{"compound": "RbLiAg2Se2", "space_group": "C2/m", "method": "DFT-HSE06", "V/N [A^3/atom]": 33}
{"compound": "C₂₂H₁₅Br₂O₆P", "space_group": "P1", "method": "rVV10", "remark": "doubtful", "hole conductivity effective mass (directional harmonic mean) [mₑ]": 3.526}
{"compound": "Al₅Co₂Ta", "space_group": "I4/mmm", "method": "DFT-r2SCAN", "spectral reflectance at 589 nm [%]": 53.93, "n(589 nm)": 3.821, "extinction coefficient k at 589 nm": 3.151, "n(193 nm)": 1.726, "extinction coefficient k at 193 nm": 2.663}
{"compound": "FeGeIr₂", "space_group": "Fm-3m", "method": "DFT (LDA)", "enthalpy of formation [eV atom⁻¹]": 0.0}
{"compound": "AuCoPd₄Sn₆", "space_group": "P-3m1", "method": "DFT-PBEsol", "density of states N(E) averaged over approximately EF ± 0.4 eV [states/eV per atom]": 0.483}
{"compound": "BaFLuTe₂", "space_group": "P4/mmm", "method": "DFT-HSE06", "calculated smallest direct gap [eV]": 1.611}
{"compound": "O₇Si₂Ti₂", "space_group": "C2/m", "system": "under uniaxial strain of +0.75% in the [010] direction", "method": "DFT-PBEsol", "cell length a [Å]": 6.313, "lattice constant b [Å]": 8.135, "cell length c [Å]": 4.796, "density [g/cm³]": 3.634, "avg. NN distance rNN [Å]": 1.701, "smallest first-neighbour distance of titanium [Å]": 2.019}
{"compound": "zircon-type scandium vanadate", "space_group": "I4₁/amd", "system": "biaxially strained by +1% in the (001) plane", "method": "DFT-r2SCAN", "ΔE vs. the undeformed cell [meV atom⁻¹]": 1.800, "avg. in-plane stress (+ = tension) [GPa]": 2.718}
{"compound": "ordered WSe₁.₅Te₀.₅", "space_group": "P-6m2", "method": "HSEsol", "calculated smallest direct gap [eV]": 1.190}
{"compound": "C₂H₄Sb₄", "space_group": "Cc", "method": "r²SCAN+D3(BJ)", "remark": "without LO-TO splitting", "highest phonon wavenumber at q = 0 (without LO–TO splitting) [cm^-1]": 3048}
{"compound": "LaPd4Ag", "space_group": "F-43m", "method": "PET-OMat-S (machine-learned potential)", "V/N [A^3/atom]": 19}
{"compound": "Sb₂Se₂Te", "space_group": "R-3m", "system": "under uniaxial strain of -2% in the [11-20] direction", "method": "r²SCAN+D3(BJ)", "ΔE vs. the undeformed cell [meV atom⁻¹]": 2.357, "axial stress under uniaxial loading (tensile positive) [GPa]": -1.323}
{"compound": "Cu2SiSe3", "space_group": "Cc", "method": "LC-ωPBE", "calculated VBM–CBM gap [eV]": 6.2}
{"compound": "Ge₂Ni₂PdTi", "space_group": "P4mm", "method": "PET-OMat-S (machine-learned potential)", "remark": "without LO-TO splitting", "highest phonon wavenumber at q = 0 (without LO–TO splitting) [cm^-1]": 287}
{"compound": "As₂NiW", "space_group": "P6₃/mmc", "method": "DFT-PBEsol", "V/N [A^3/atom]": 15}
{"compound": "CoFe₃", "space_group": "P2/m", "lab value": "Fe0.75Co0.25 (alloy, Im-3m): saturation moment per atom 2.45 μB (magnetization)", "method": "rev-vdW-DF2", "magnetic moment [μ_B/atom]": 2.3}
{"compound": "CuWSe4", "space_group": "P2/c", "method": "DFT-r2SCAN", "density [g/cm³]": 7.384, "avg. NN distance rNN [Å]": 2.436, "cell length a [Å]": 5.484, "lattice constant b [Å]": 7.408, "cell length c [Å]": 6.237, "cell angle beta (conventional cell) [degrees]": 91.07}
{"compound": "Ca₂GaPt₂Sn₃", "space_group": "Cm", "method": "v2-sregTM", "density of states N(E) averaged over approximately EF ± 0.2 eV [states/eV per atom]": 0.322}
{"compound": "As₂Ga₂NSb", "space_group": "Imm2", "method": "SevenNet-l3i5 (machine-learned potential)", "enthalpy of formation [eV atom⁻¹]": 0.0}
{"compound": "cubic NaTaO3", "space_group": "Pm-3m", "method": "PBEsol+U", "remark": "doubtful", "hole conductivity effective mass (directional harmonic mean) [mₑ]": 1.607}
{"compound": "ScSe₅", "space_group": "Cmcm", "method": "rev-vdW-DF2", "enthalpy of formation [eV atom⁻¹]": -0.6}
{"compound": "HfS₆VZr", "space_group": "Cm", "system": "spins antiparallel between neighbouring (110) planes", "method": "r²SCAN+D3(BJ)", "V/N [A^3/atom]": 21}
{"compound": "C₆H₂Cl₂O₄", "space_group": "P2₁/c", "method": "PBEsol+D3(BJ)", "hole conductivity effective mass (directional harmonic mean) [mₑ]": 2.101}
{"compound": "MoFe2Ni5", "space_group": "I4/mmm", "method": "DFT-PBEsol", "remark": "doubtful", "magnetic moment [μ_B/atom]": 0.7}
{"compound": "Co₂Cu₄Pt", "space_group": "Imm2", "method": "DFT-PBEsol", "V/N [A^3/atom]": 12}
{"compound": "AlCl₆La", "space_group": "C2", "system": "lattice parameters set to YAlCl₆ values", "method": "HSE06+BSE", "remark": "doubtful", "lowest direct exciton binding energy [eV]": 1.617, "energy of the first bright exciton [eV]": 4.505, "n at 589 nm including e–h interaction": 1.905}
{"compound": "MnIr3Al2", "space_group": "P4/mmm", "method": "DFT-r2SCAN", "remark": "not the ground state", "V/N [A^3/atom]": 14}
{"compound": "Hf2Ir2Co2InGa", "space_group": "P-4m2", "method": "DFT-r2SCAN", "enthalpy of formation [eV atom⁻¹]": -0.7}
{"compound": "Co₅IrMo₂", "space_group": "Amm2", "method": "MACE-MPA-0 (machine-learned potential)", "enthalpy of formation [eV atom⁻¹]": -0.1}
{"compound": "TiW7", "space_group": "P4/mmm", "method": "EAM (force field)", "V/N [A^3/atom]": 16}
{"compound": "Al₄Cr₃In₄", "space_group": "Cm", "method": "BEEF-vdW", "remark": "not the ground state; doubtful: it includes the strain energy of another functional's geometry", "enthalpy of formation [eV atom⁻¹]": 0.2}
{"compound": "As3N5", "space_group": "C2/c", "system": "at 5 GPa", "method": "DFT-r2SCAN", "longest center-to-vertex distance in the As coordination polyhedron [Å]": 1.844, "change in cell volume [%]": -5.010}